{"formula": "NaLiCdSnS4", "sg": "Pc", "xc": "QSGW with the vertex", "bandgap E_g (QSGW + vertex) [eV]": 4.09, "minimum vertical gap E_g,dir at the vertex-corrected QSGW level [eV]": 4.09}
{"formula": "rhombohedral CHF3", "sg": "R3m", "xc": "QSGW with the vertex", "bandgap E_g (QSGW + vertex) [eV]": 15.34, "minimum vertical gap E_g,dir at the vertex-corrected QSGW level [eV]": 16.02}
{"formula": "monoclinic B14Se5", "sg": "Cm", "xc": "QSGW with the vertex", "bandgap E_g (QSGW + vertex) [eV]": 3.54, "minimum vertical gap E_g,dir at the vertex-corrected QSGW level [eV]": 3.76}
{"formula": "tetragonal TiPb2O6", "sg": "P42/mnm", "xc": "QSGW with the vertex", "bandgap E_g (QSGW + vertex) [eV]": 3.27, "minimum vertical gap E_g,dir at the vertex-corrected QSGW level [eV]": 3.27}
{"formula": "monoclinic SbICl6", "sg": "C2/m", "xc": "QSGW with the vertex", "bandgap E_g (QSGW + vertex) [eV]": 3.18, "minimum vertical gap E_g,dir at the vertex-corrected QSGW level [eV]": 3.25}
{"formula": "rhombohedral BaHfB2O6", "sg": "R-3c", "xc": "QSGW with the vertex", "bandgap E_g (QSGW + vertex) [eV]": 8.60, "minimum vertical gap E_g,dir at the vertex-corrected QSGW level [eV]": 8.60}
{"formula": "GeSe", "sg": "Pm", "xc": "QSGW with the vertex", "bandgap E_g (QSGW + vertex) [eV]": 0.69, "minimum vertical gap E_g,dir at the vertex-corrected QSGW level [eV]": 0.82, "lab value": "GeSe (Pnma): band gap = 1.08 eV (indirect), smallest direct gap = 1.15 eV (single crystal, room-temperature absorption)"}
{"formula": "Sc2TiSb2S8", "sg": "C2/m", "xc": "QSGW with the vertex", "bandgap E_g (QSGW + vertex) [eV]": 1.50, "minimum vertical gap E_g,dir at the vertex-corrected QSGW level [eV]": 1.64}
{"formula": "cubic Si3P2H6", "sg": "I213", "xc": "QSGW with the vertex", "bandgap E_g (QSGW + vertex) [eV]": 6.46, "minimum vertical gap E_g,dir at the vertex-corrected QSGW level [eV]": 6.53}
{"formula": "Mg2ScNbO6", "sg": "R3", "xc": "QSGW with the vertex", "bandgap E_g (QSGW + vertex) [eV]": 7.03, "minimum vertical gap E_g,dir at the vertex-corrected QSGW level [eV]": 7.08}
{"formula": "ST12 Ge", "xc": "QSGW with the vertex", "bandgap E_g (QSGW + vertex) [eV]": 0.96, "minimum vertical gap E_g,dir at the vertex-corrected QSGW level [eV]": 0.96}